First-principles data

When Pb replacing Sb (Pb$_{\mathrm{Sb}}$) (11-fold site) in Ti$_2$Ru$_3$Sb$_2$ in R3m (substitution level 1/14) is calculated with DFT (r2SCAN), the substitution energy is 1.5 eV.
When the (010) surface of RuCrO4 in Cmmm (9.6 Å film) is calculated with DFT (r2SCAN) (remark: doubtful), the mean NN distance is 1.885 Å, the vertical distance between the film's topmost and bottommost nuclei is 8.965 Å and the shortest nearest-neighbor distance is 1.794 Å.
When Mo3Ga3B in Imm2 is calculated with DFT (r2SCAN), the electronic DOS in a window of about ±0.4 eV centered on the Fermi energy is 0.704 states/eV per atom.
We ran DFT (r2SCAN) on I replacing Te (I$_{\mathrm{Te}}$) in Cd$_5$S$_4$Te in I-4m2 (substitution level 1/5) and found that its lattice constant a is 4.266 Å, its unit cell dimension c is 30.16 Å, its mean distance between the dopant and its 4 nearest neighbours is 3.014 Å and its relative variation of the volume per atom is 1.038 %.
When a neutral Mn-on-In antisite (Mn$_{\mathrm{In}}$) in MnRh$_2$In in P4/mmm (32-atom supercell at -1% (001) epitaxial strain) is calculated with DFT-PBEsol, the avg. 1NN radial relaxation around the defect (+ outward, − inward) is -0.030 Å and the greatest distance moved by any host atom is 0.043 Å.
We ran DFT-PBEsol on Si substituting for As (site 1 of 3) in Y2IrNi3As4 in P-4m2 (1 in 16) and found that its substitution energy is -0.4 eV.
When the (11-20) facet of Zr$_4$GeC$_2$As in P-6m2 (slab thickness = 5.0 Å) is calculated with DFT (LDA) (remark: doubtful: it includes the strain energy of another functional's geometry), the surface energy per unit area is 2.3 J/m2.
We ran DFT-PBEsol on the (001) facet of LiCaAs in Pnma (slab thickness = 7.8 Å) and found that its surface energy per unit area is 0.9 J/m2.
When a neutral Co-on-Ir antisite (Co$_{\mathrm{Ir}}$) in IrCo$_3$Al$_4$ in P4/mmm (pure-element reservoirs, 32-atom supercell) is calculated with DFT (LDA) (remark: doubtful: it includes the strain energy of another functional's geometry), the defect formation enthalpy ΔH$_f$ is 0.7 eV.
We ran DFT (r2SCAN) on the (110) facet of Fe$_2$Co$_2$Ni in I4mm (slab thickness = 5.2 Å) and found that its mean NN distance is 2.451 Å, its vertical distance between the film's topmost and bottommost nuclei is 3.577 Å and its shortest nearest-neighbor distance is 2.417 Å.
When a thin (010)-oriented layer of BaIr$_2$Sn$_2$ (ca. 12 Å thick, in the ordered crystal's own setting, outermost Sn sites occupied by Si) is calculated with DFT (r2SCAN), the work function Φ is 3.7 eV.
When Ag$_2$Au$_3$Sn in C2 is calculated with DFT (r2SCAN), the ρ$_{calc}$ is 13.94 g/cm^3, the mean NN distance is 2.922 Å, the lattice constant a is 5.157 Å, the lattice constant b is 8.818 Å, the unit cell dimension c is 5.200 Å and the angle between the a and c axes of the conventional cell is 111.2 °.
We ran r2SCAN+D3(BJ) on the (010) facet of Y$_3$Zn$_2$Si$_4$ in C2/m (slab thickness = 8.1 Å) and found that its surface energy per unit area is 1.6 J/m2.
We ran BEEF-vdW on Mg$_5$Ta$_3$N$_8$ in R-3m and found that its electronic DOS in a window of about ±0.4 eV centered on the Fermi energy is 0.158 states/eV per atom.
We ran MACE-MPA-0 (machine-learned potential) on Pt$_2$Co$_4$Ni$_3$IrAl$_{10}$ in Cm and found that its VRH shear modulus G is 64.67 GPa, its Hill Young's modulus E$_H$ is 174.0 GPa, its highest Γ-point phonon frequency of the simulation cell is 365.8 cm⁻¹, its Poisson's ratio (Hill) is 0.346, its longitudinal acoustic velocity (polycrystalline average) is 5.735 km/s and its polycrystalline shear wave velocity is 2.785 km/s.
We ran PBEsol+DMFT on Co$_{16}$Ni$_2$P$_9$ in Cm (middle pair) and found that its largest long-lived d-shell local moment in the paramagnetic state is 0.556 μB and its highest instantaneous on-site magnetic moment of the d electrons is 1.494 μB.
We ran DFT (r2SCAN) on a neutral Hg vacancy (V$_{\mathrm{Hg}}$) in NaBaHgSb in F-43m (32-site supercell) and found that its avg. 1NN radial relaxation around the defect (+ outward, − inward) is 0.003 Å and its greatest distance moved by any host atom is 0.032 Å.
We ran r2SCAN+rVV10 on Fe replacing Sn (Fe$_{\mathrm{Sn}}$) (7-fold site) in Ru$_3$Sn$_7$ in Im-3m (substitution level 1/28) (remark: doubtful: the moment doesn't fit the electron count, so bands are partly filled on this k-mesh) and found that its calculated gap between the highest occupied and lowest unoccupied levels is 0.000 eV.
When Sn$_2$SSe$_2$Te in Imm2 is calculated with DFT (LDA), the electronic DOS in a window of about ±0.4 eV centered on the Fermi energy is 0.245 states/eV per atom.
We ran DFT (r2SCAN) on a neutral Al-on-P antisite (Al$_{\mathrm{P}}$) (site 3 of 6) in In$_3$GaAl$_2$P$_6$ in Pm (pure-element reservoirs, 24-atom supercell) and found that its defect formation enthalpy ΔH$_f$ is 3.7 eV.
When N replacing O (N$_{\mathrm{O}}$) (site 3 of 6) in Mg$_3$InAlO$_6$ in R3m (substitution level 1/18) is calculated with DFT (r2SCAN), the lattice constant a is 3.281 Å, the unit cell dimension c is 40.57 Å, the mean distance between the dopant and its 3 nearest neighbours is 1.913 Å and the relative variation of the volume per atom is 0.550 %.
We ran DFT-PBEsol on the (010) facet of Pb$_2$CdSSe$_2$ in Imm2 (slab thickness = 8.9 Å) and found that its electron affinity χ is 3.7 eV.
We ran WC on the (110) facet of PdNi$_2$Zn$_3$ in P4/mmm (slab thickness = 7.8 Å) (remark: doubtful: it includes the strain energy of another functional's geometry) and found that its surface energy per unit area is 1.8 J/m2.
We ran PBEsol+DMFT on Hf$_2$TiN$_3$ in P2$_1$/m and found that its largest long-lived d-shell local moment in the paramagnetic state is 0.144 μB, its highest instantaneous on-site magnetic moment of the d electrons is 1.456 μB and its effective mass enhancement is 1.134.
We ran optB88-vdW on In replacing Sn (In$_{\mathrm{Sn}}$) (site 1 of 3) in Sn$_5$Te$_6$ in C2/m (substitution level 1/15) (remark: doubtful: it includes the strain energy of another functional's geometry) and found that its substitution energy is -0.1 eV.
When Mg substituting for Zn in Cu2ZnGeTe4 in I-42m (1 in 4) is calculated with DFT-PBEsol, the substitution energy is -0.7 eV.
When the (001) surface of Ca4Sn2N in I41/amd (14.3 Å film) is calculated with DFT-PBEsol, the work function Φ is 3.8 eV.
When PbS (Fm-3m) is measured, the band gap is 0.41 eV (bulk). We ran hybrid DFT (HSE06) on galena (PbS) in Fm-3m and found that its calculated largest gap near E$_F$ is 0.759 eV and its calculated gap between the highest occupied and lowest unoccupied levels is 0.759 eV.
Experimentally, undoped YTaO4 (C2/c) has a band gap of 5.0 eV (transmittance). When Lu replacing Y (Lu$_{\mathrm{Y}}$) in M-YTaO$_4$ in C2/c (substitution level 1/4) is calculated with DFT (r2SCAN), the calculated largest gap near E$_F$ is 4.648 eV and the calculated gap between the highest occupied and lowest unoccupied levels is 4.648 eV.
We ran mBEEF on Bi replacing Sb (Bi$_{\mathrm{Sb}}$) (4-fold site) in BaPdAgSb$_2$ in Cmme (substitution level 1/12) and found that its electronic DOS in a window of about ±0.4 eV centered on the Fermi energy is 0.371 states/eV per atom.
We ran DFT (LDA) on the (100) surface of CsCo2P2 in I4/mmm (7.3 Å film) and found that its net magnetic moment μ is 0.1 μB/atom.
When Pd replacing Cu (Pd$_{\mathrm{Cu}}$) in RbCuTe$_3$ in C2/c (substitution level 1/6) is calculated with r2SCAN+SOC (remark: doubtful: it includes the strain energy of another functional's geometry), the substitution energy is -0.5 eV.